First-principles data

[DFT (PBEsol)] hexagonal WN (P-6m2, #187): density of states N(E) averaged over approximately EF ± 0.2 eV = 0.499 states/eV per atom, Fermi velocity averaged over the Fermi surface = 7.244 10⁵ m/s
[DFT (r2SCAN)] δ1-MoN: density of states N(E) averaged over approximately EF ± 0.2 eV = 0.525 states/eV per atom, Fermi velocity averaged over the Fermi surface = 6.483 10⁵ m/s
[DFT (PBE)] hexagonal MnNiGe, -1% (0001) biaxial strain: density of states N(E) averaged over approximately EF ± 0.2 eV = 0.689 states/eV per atom, spin polarization near EF = -14.49 %, maximum site-projected spin moment = 2.806 μB, strain energy Es = 2.706 meV atom⁻¹, mean biaxial stress (tension positive) = -3.291 GPa
[rev-vdW-DF2] TaSbBr (P3m1, #156) (remark: doubtful): density of states N(E) averaged over approximately EF ± 0.2 eV = 0.509 states/eV per atom
[DFT (PBE)] hexagonal close-packed Os, at 4 GPa: density of states N(E) averaged over approximately EF ± 0.2 eV = 0.593 states/eV per atom, Fermi velocity averaged over the Fermi surface = 7.771 10⁵ m/s, direction-averaged Drude plasma frequency = 8.433 eV, Drude plasma frequency for light polarized in the basal plane = 7.948 eV, unscreened plasma frequency along c = 9.329 eV, mean ρ0 × λ over crystal directions = 5.554 10⁻¹⁶ Ω m²
[SCAN] CrRuAs2 (Pmc2_1, #26): density of states N(E) averaged over approximately EF ± 0.2 eV = 0.462 states/eV per atom, spin polarization near EF = -44.10 %, maximum site-projected spin moment = 2.762 μB
[SCAN] Ta2NbN3 (P-6) (remark: doubtful): density of states N(E) averaged over approximately EF ± 0.2 eV = 0.092 states/eV per atom
[DFT (PBE)] B3AlP2As2 (R3m, #160): density of states N(E) averaged over approximately EF ± 0.2 eV = 0.161 states/eV per atom
[DFT (PBE)] Co2NiAgAl4 (Pmmm, #47): density of states N(E) averaged over approximately EF ± 0.2 eV = 0.393 states/eV per atom, spin polarization near EF = -0.16 %, maximum site-projected spin moment = 0.611 μB
[DFT (PBE)] InAgO (P4/mmm, #123): density of states N(E) averaged over approximately EF ± 0.2 eV = 0.170 states/eV per atom, Fermi velocity averaged over the Fermi surface = 6.633 10⁵ m/s
[DFT (r2SCAN)] alpha-Ti (P6_3/mmc, #194): density of states N(E) averaged over approximately EF ± 0.2 eV = 0.903 states/eV per atom, Fermi velocity averaged over the Fermi surface = 3.157 10⁵ m/s
[r2SCAN+D3(BJ)] NbMo2S3Se3 (P3m1), +2.25% biaxial strain in the (0001) plane, other dimensions held: density of states N(E) averaged over approximately EF ± 0.2 eV = 0.295 states/eV per atom, strain energy Es = 14.39 meV atom⁻¹, mean biaxial stress (tension positive) = 5.291 GPa
[DFT (r2SCAN)] CuAl (Pm-3m): density of states N(E) averaged over approximately EF ± 0.2 eV = 0.290 states/eV per atom
[LAK] Sn5Si3 (P3m1), +1.5% biaxial strain in the (0001) plane, other dimensions held: density of states N(E) averaged over approximately EF ± 0.2 eV = 0.097 states/eV per atom
[DFT (PBEsol)] ordered AuGa0.5Al0.5O2 (P-3m1, #164), constrained to the In2GaAlO4 lattice (remark: doubtful): density of states N(E) averaged over approximately EF ± 0.2 eV = 0.082 states/eV per atom
[DFT (PBE)] TaMoS4, freestanding sheet, in-plane uniaxial ε = -0.5%, ⊥ shortest lattice translation: density of states N(E) averaged over approximately EF ± 0.2 eV = 0.446 states/eV per atom, strain energy Es = 0.322 meV atom⁻¹, in-plane uniaxial stress (+ tensile, − compressive) = -0.611 N/m
[DFT (r2SCAN)] α-Zr (P6_3/mmc, #194): density of states N(E) averaged over approximately EF ± 0.2 eV = 0.845 states/eV per atom
[DFT (LDA)] ZnPt2In3 (R3m, #160): density of states N(E) averaged over approximately EF ± 0.2 eV = 0.434 states/eV per atom
[DFT (LDA)] ordered In0.25Al0.75As (P2/m, #10), at 7.5 GPa: density of states N(E) averaged over approximately EF ± 0.2 eV = 0.257 states/eV per atom
[PBE+D3] MgSb2 (P2_1/m, #11): density of states N(E) averaged over approximately EF ± 0.2 eV = 0.329 states/eV per atom
[r2SCAN+D4] In2NAs (P3m1, #156), constrained to the In2NP lattice: density of states N(E) averaged over approximately EF ± 0.2 eV = 0.140 states/eV per atom
[AM05] VMoN2 (P63/mmc), on the lattice of MnMoN2: density of states N(E) averaged over approximately EF ± 0.2 eV = 0.423 states/eV per atom
[DFT (LDA)] ordered Ge0.75Sn0.25 (P-4m2, #115) (remark: doubtful): density of states N(E) averaged over approximately EF ± 0.2 eV = 0.052 states/eV per atom
[DFT (PBEsol)] SiC (P3m1, #156): density of states N(E) averaged over approximately EF ± 0.2 eV = 0.309 states/eV per atom
[DFT (LDA)] D022 TaAl3 (I4/mmm, #139): density of states N(E) averaged over approximately EF ± 0.2 eV = 0.167 states/eV per atom, Fermi velocity averaged over the Fermi surface = 3.561 10⁵ m/s
[WC] NiFe (P2/m, #10): density of states N(E) averaged over approximately EF ± 0.2 eV = 0.772 states/eV per atom, spin polarization near EF = -57.61 %, maximum site-projected spin moment = 2.586 μB; vs observed: NiFe (alloy, Fm-3m): ordered moment 2.6 μB (for Fe, neutron diffuse scattering)
[DFT (r2SCAN)] PdNi3Si4 (Pm, #6), +1.5% (001) biaxial strain: density of states N(E) averaged over approximately EF ± 0.2 eV = 0.242 states/eV per atom
[DFT (r2SCAN)] InSbTe4 (Cmmm, #65): density of states N(E) averaged over approximately EF ± 0.2 eV = 0.861 states/eV per atom
[revPBE] BaZrIn6 (P4/mmm, #123): density of states N(E) averaged over approximately EF ± 0.2 eV = 0.558 states/eV per atom
[DFT (r2SCAN)] TaS2, sheet, +1.5% biaxial strain in its plane: density of states N(E) averaged over approximately EF ± 0.2 eV = 0.560 states/eV per atom, strain energy Es = 5.150 meV atom⁻¹, average in-plane stress (tensile positive) = 1.732 N/m
[DFT (r2SCAN)] Cu5FBr4 (I4/mmm), at 3 GPa: density of states N(E) averaged over approximately EF ± 0.2 eV = 0.037 states/eV per atom
[DFT (r2SCAN)] Ba2TiTaO6 (P4/mmm, #123), -2.25% (001) biaxial strain: density of states N(E) averaged over approximately EF ± 0.2 eV = 0.232 states/eV per atom